formula  space group  system  observed  method  remark  result
Mo2V2C3  R3m  at 8 GPa  -  MS-PBEl  -  DOS near EF (about ±0.2 eV) 0.556 states/eV per atom
AlB2-type CrB2  P6/mmm  -1% biaxial strain in the (0001) plane  CrB2 (P6/mmm): ordered moment = 0.5 μB (for Cr, in a cycloidal order, by neutron scattering, on a very thin sample)  HSEsol  -  DOS near EF (about ±0.2 eV) 0.170 states/eV per atom; electron spin polarization in an energy window around EF 21.86 %; max. atomic spin moment ms 2.330 Bohr magnetons
Hf₈NiPd  P4/mmm  +2% uniaxial strain parallel to [110]  -  r2SCAN meta-GGA  -  DOS near EF (about ±0.2 eV) 0.917 states/eV per atom; total energy per atom referenced to zero strain 2.700 meV atom⁻¹; uniaxial stress (tension positive) 2.107 GPa
NbVRu4Zn2  P4/mmm  -1% uniaxial strain along [110]  -  optPBE-vdW  -  DOS near EF (about ±0.2 eV) 0.640 states/eV per atom; total energy per atom referenced to zero strain 1.307 meV atom⁻¹; uniaxial stress (tension positive) -2.639 GPa
AlGaZn₂  C2/m  under biaxial strain of +2.4% in the (001) plane  -  r2SCAN-L  doubtful: the k-mesh, or the interpolation on it, may be too coarse  DOS near EF (about ±0.2 eV) 0.310 states/eV per atom; Fermi-surface average of vF 13.25 10⁵ m/s
BiCdSbZn₂  P3̄m1  under biaxial strain of -1.5% in the (0001) plane  -  DFT (PBEsol)  -  DOS near EF (about ±0.2 eV) 0.353 states/eV per atom; total energy per atom referenced to zero strain 3.638 meV atom⁻¹; average in-plane stress (tensile positive) -1.486 GPa
Fe₇Pt  Cmmm  -  -  SCAN  -  DOS near EF (about ±0.2 eV) 0.715 states/eV per atom; electron spin polarization in an energy window around EF -48.78 %; max. atomic spin moment ms 2.854 Bohr magnetons
CTa₂Zn  R3̄m  -  -  r2SCAN meta-GGA  -  DOS near EF (about ±0.2 eV) 0.255 states/eV per atom; Fermi-surface average of vF 3.957 10⁵ m/s; G_VRH 101.1 GPa; Hill Young's modulus EH 258.6 GPa; elastic tensor component C11 367.8 GPa; elastic tensor component C12 142.1 GPa
MoWCo4Ni2  Cmmm  -2.4% biaxial strain in the (010) plane  -  HSE06 hybrid DFT  -  DOS near EF (about ±0.2 eV) 0.504 states/eV per atom; total energy per atom referenced to zero strain 16.75 meV atom⁻¹; average in-plane stress (tensile positive) -10.29 GPa
BeHgGe2N4  C222  -  -  mBEEF  -  DOS near EF (about ±0.2 eV) 0.170 states/eV per atom
AgAl₂Pd₆  Fmmm  cell parameters taken from Pd₆CuAl₂  -  DFT (PBEsol)  -  DOS near EF (about ±0.2 eV) 0.345 states/eV per atom; G_VRH 62.61 GPa; Hill Young's modulus EH 171.7 GPa; Poisson's ratio (Hill) 0.371; longitudinal sound velocity vl (polycrystalline) 5.362 km/s; transverse wave speed cT in a polycrystalline solid 2.425 km/s
Bi₂Ga₂S₅  P3̄m1  -  -  optB88-vdW  -  DOS near EF (about ±0.2 eV) 0.160 states/eV per atom
Ge₆Hf₂Ta  C222  -  -  r2SCAN+SOC  -  DOS near EF (about ±0.2 eV) 0.266 states/eV per atom
GaNiZr  P6̄2m  -  -  r2SCAN meta-GGA  -  DOS near EF (about ±0.2 eV) 0.359 states/eV per atom
AsNb₃P₃Ta  Cm  at 10 GPa  -  rSCAN  -  DOS near EF (about ±0.2 eV) 0.121 states/eV per atom
PtRu₉  P6̄m2  -  -  DFT (PBEsol)  -  DOS near EF (about ±0.2 eV) 0.849 states/eV per atom
O₆Pt₃Tc  Cmmm  under biaxial strain of +3% in the (010) plane  -  r2SCAN meta-GGA  -  DOS near EF (about ±0.2 eV) 0.287 states/eV per atom; total energy per atom referenced to zero strain 24.96 meV atom⁻¹; average in-plane stress (tensile positive) 11.70 GPa
AlCrNi₆  P4/mmm  cell parameters taken from CrNi₆Sn  -  AM05  -  DOS near EF (about ±0.2 eV) 1.027 states/eV per atom; electron spin polarization in an energy window around EF 58.07 %
BiCl₆V  R3̄  +1% uniaxial strain parallel to [0001]  -  DFT (PBEsol)  -  DOS near EF (about ±0.2 eV) 0.695 states/eV per atom; electron spin polarization in an energy window around EF 100 %; max. atomic spin moment ms 1.805 Bohr magnetons; total energy per atom referenced to zero strain 0.272 meV atom⁻¹; uniaxial stress (tension positive) 0.383 GPa
AlCo₅  P6̄2m  -  -  PBEsol+SOC  -  DOS near EF (about ±0.2 eV) 1.268 states/eV per atom; max. atomic spin moment ms 1.381 Bohr magnetons; maximum magnitude of the site-projected orbital moment 0.073 Bohr magnetons
Co₆MoTi  P6̄m2  -3% biaxial strain parallel to (0001), zero out-of-plane strain  -  DFT-LDA  -  DOS near EF (about ±0.2 eV) 0.876 states/eV per atom
GaNi₃  I4/mmm  ε = +1.5% along [110], all other strain components zero  -  DFT (PBEsol)  doubtful: the average over energy may be far from the value at the Fermi level itself, and can even change the other way  DOS near EF (about ±0.2 eV) 1.318 states/eV per atom
MoSe₂Te₂Ti  P3m1  at 1.5 GPa  -  rMS-RPBEl  -  DOS near EF (about ±0.2 eV) 0.399 states/eV per atom
CoPd3  Cmmm  -  CoPd3 (alloy, Fm-3m): ordered moment = 2 μB (for Co, neutron diffuse scattering)  HSE06 hybrid DFT  -  DOS near EF (about ±0.2 eV) 0.427 states/eV per atom; electron spin polarization in an energy window around EF -44.16 %; G_VRH 57.00 GPa; Hill Young's modulus EH 152.0 GPa; max. atomic spin moment ms 2.612 Bohr magnetons; Poisson's ratio (Hill) 0.334
CuNiSiSr  P6₃mc  +1.6% uniaxial strain parallel to [112̄0]  -  r2SCAN+rVV10  -  DOS near EF (about ±0.2 eV) 0.419 states/eV per atom
F₂NbO  P4/mmm  -  -  r2SCAN meta-GGA  -  DOS near EF (about ±0.2 eV) 0.476 states/eV per atom; Fermi-surface average of vF 4.237 10⁵ m/s; G_VRH 55.48 GPa; Hill Young's modulus EH 147.5 GPa; elastic tensor component C11 310.2 GPa; elastic tensor component C12 24.91 GPa
HfInN₄Zr₄  Cm  -  -  DFT (PBEsol)  -  DOS near EF (about ±0.2 eV) 0.550 states/eV per atom
MnV₂  P3̄m1  -  -  DFT (PBEsol)  -  DOS near EF (about ±0.2 eV) 0.674 states/eV per atom
YRu3Si2  P6/mmm  -  -  optB88-vdW  doubtful  DOS near EF (about ±0.2 eV) 0.917 states/eV per atom
Ca₄Pd₃PtZn₂  C2  -  -  DFT (PBEsol)  -  DOS near EF (about ±0.2 eV) 0.402 states/eV per atom; G_VRH 31.11 GPa; Hill Young's modulus EH 81.97 GPa; Poisson's ratio (Hill) 0.318; longitudinal sound velocity vl (polycrystalline) 4.234 km/s; transverse wave speed cT in a polycrystalline solid 2.189 km/s
Fe₂InY₂  Cmmm  -  -  r2SCAN+rVV10  -  DOS near EF (about ±0.2 eV) 0.797 states/eV per atom
As₂Hg₄Sr  R3̄m  ε = -2.4% along [112̄0], all other strain components zero  -  r2SCAN meta-GGA  -  DOS near EF (about ±0.2 eV) 0.285 states/eV per atom; uniaxial stress (tension positive) -1.633 GPa